Q: What does HSE give for vacancy-ordered double perovskite Rb2TiCl6 (space group Fm-3m)?
A: The volume is 28.9 Å³/atom.
When it is measured, the volume is 27.13 Å³/atom (diffraction).

Task: estimate the HSE result for rhombohedral RbNbCl₆ (space group R3̄m, #166).
Answer: calculated widest gap near the Fermi level 3.058 eV and calculated gap between filled and empty levels 3.058 eV

Q: What does optPBE-vdW give for a neutral vacancy on the Ga sublattice (site 1 of 6) in triclinic InGa₃TeSe₃ (space group P1, #1) (pure-element reservoirs, 32-atom supercell) (remark: doubtful: it includes the strain energy of another functional's geometry)?
A: The formation energy is 1.64 eV.

Task: estimate the GGA-PBEsol result for the (110) tetragonal Pt₃Cu₂ surface (space group P4/m, #83) (thickness t = 4.3 Å).
Answer: work function 5.14 eV

Task: estimate the r²SCAN result for cubic Hf₂Zr₆ON (space group Fm3̄m, #225).
Answer: formation energy -1.02 eV/atom

Q: What does HSE12s give for the (110) surface of CaSc2In3 (space group P4/mmm) (10.1 Å film) (remark: doubtful)?
A: The density of states within about 0.2 eV of the Fermi level is 0.485 states/eV per atom.

Task: estimate the HSE12 result for orthorhombic AgMnTiS₄ (space group Imma, #74) (remark: doubtful: it relaxed to a cell whose proportions differ from the given one's by over 8%).
Answer: density of states within about 0.4 eV of the Fermi level 0.033 states/eV per atom and largest spin moment on one atom 4.071 μB

Task: estimate the HSE result for As substituting for N in SiN2 (space group Pa-3) (1 in 16).
Answer: lattice constant a 4.545 Å, mean distance from the doped site to its nearest neighbour 1.760 Å and change in volume per atom 8.738 %

Task: estimate the r2SCAN+rVV10 result for the (112̄0) trigonal SrMnTeO₆ surface (space group P312, #149) (thickness t = 10.2 Å).
Answer: electron affinity 4.84 eV

Task: estimate the r²SCAN result for rhombohedral Al₆Ge₅ (space group R3̄c, #167).
Answer: lattice constant a 11.46 Å and lattice constant c 11.67 Å

Task: estimate the HSE result for a neutral Mg-on-Al antisite defect in tetragonal Mg₂Ir₅AlB₂ (space group P4/mbm, #127) (supercell of 40 atoms).
Answer: density of states within about 0.4 eV of the Fermi level 0.216 states/eV per atom

Q: What does DFT-LDA give for the (100) tetragonal HfVGa surface (space group P4/nmm, #129) (thickness t = 3.7 Å)?
A: The density of states within about 0.2 eV of the Fermi level is 1.487 states/eV per atom.

Task: estimate the r²SCAN result for the (110) cubic Rh₂ZnGe surface (space group Fm3̄m, #225) (thickness t = 10.6 Å).
Answer: density of states within about 0.2 eV of the Fermi level 0.358 states/eV per atom

Task: estimate the HSE result for cubic PtCu₂Al (space group F4̄3m, #216) (remark: doubtful: it includes the strain energy of another functional's geometry).
Answer: formation energy -0.55 eV/atom

Q: What does DFT-LDA give for a Ga substitutional on Si (site 1 of 7) in orthorhombic GeSi₅ (space group Pmm2, #25) (1 out of 40)?
A: The calculated widest gap near the Fermi level is 0.354 eV and the calculated gap between filled and empty levels is 0.000 eV.

Q: What does HSE give for the (101̄0) surface plane of rhombohedral barium hafnium sulfide (BaHfS₃) (space group R3̄c, #167) (thickness t = 4.1 Å)?
A: The electron affinity is 3.28 eV.

Q: What does HSE give for a (100) film of La5Ir2Zn5 (about 12 Å thick (on the ordered crystal's own axes), with Sc for the outermost La)?
A: The calculated band gap is 0.00 eV.

Q: What does GGA-PBEsol give for a neutral Si-on-Co antisite defect (5-fold site) in monoclinic Zr₂Co₃Si₅ (space group C2/c, #15) (supercell of 40 atoms)?
A: The density of states within about 0.4 eV of the Fermi level is 0.365 states/eV per atom, the net spin moment of the cell is 0.000 μB and the largest spin moment on one atom is 0.000 μB.

Task: estimate the HSE result for orthorhombic TaNiSi (space group Pnma, #62).
Answer: density of states within about 0.4 eV of the Fermi level 0.397 states/eV per atom

Q: What does HSE give for the (110) cubic YAuCuIn surface (space group F4̄3m, #216) (thickness t = 9.5 Å)?
A: The work function is 3.90 eV.

Task: estimate the TPSSh result for Sb4Te3 (space group R-3m) (remark: doubtful).
Answer: calculated widest gap near the Fermi level 0.330 eV and calculated gap between filled and empty levels 0.330 eV

Task: estimate the HSE12 result for a Cd substitutional on Mg (14-fold site) in tetragonal Ca₂Mg₃Y (space group P4/mmm, #123) (1 out of 12).
Answer: density of states within about 0.4 eV of the Fermi level 0.651 states/eV per atom

Q: What does GGA-PBEsol give for orthorhombic Ba₃SiS₃O₂ (space group Cmm2, #35)?
A: The median energy of the optical transitions is 6.433 eV.

Q: What does HSE give for rhombohedral KTiS₂ (space group R3m, #160)?
A: The density of states within about 0.2 eV of the Fermi level is 0.568 states/eV per atom and the mean Fermi velocity is 3.597 10⁵ m/s.

Q: What does r²SCAN give for the (101̄0) hexagonal GdCuIn surface (space group P6̄2m, #189) (thickness t = 19.2 Å)?
A: The magnetic moment is 2.62 μB/atom.

Q: What does r²SCAN give for HfMoN2 (space group P-6m2)?
A: The lattice constant a is 3.158 Å and the lattice constant c is 10.22 Å.

Q: What does GAM give for the (110) tetragonal TiW₂CrN₂ surface (space group P4mm, #99) (thickness t = 4.2 Å)?
A: The work function is 3.90 eV.

Q: What does DFT-LDA give for a Se substitutional on Hg in montroydite (mercuric oxide) (1 out of 16)?
A: The calculated widest gap near the Fermi level is 0.648 eV and the calculated gap between filled and empty levels is 0.266 eV.
Measurements on undoped HgO (montroydite, Pnma) find a band gap of 1.9 eV.

Q: What does r²SCAN give for an Au substitutional on Be in cubic Be₃ZnTe₄ (space group P4̄3m, #215) (1 out of 12) (remark: doubtful)?
A: The substitution energy is 1.42 eV.

Q: What does DFT-LDA give for a sheet of Si2Se?
A: The work function is 4.63 eV.

Task: estimate the GGA-PBEsol result for DyCd2 (space group P6/mmm).
Answer: formation energy -0.37 eV/atom

Q: What does GGA-PBEsol give for orthorhombic Mg₂Ir₂Al (space group Immm, #71)?
A: The density of states within about 0.2 eV of the Fermi level is 0.426 states/eV per atom.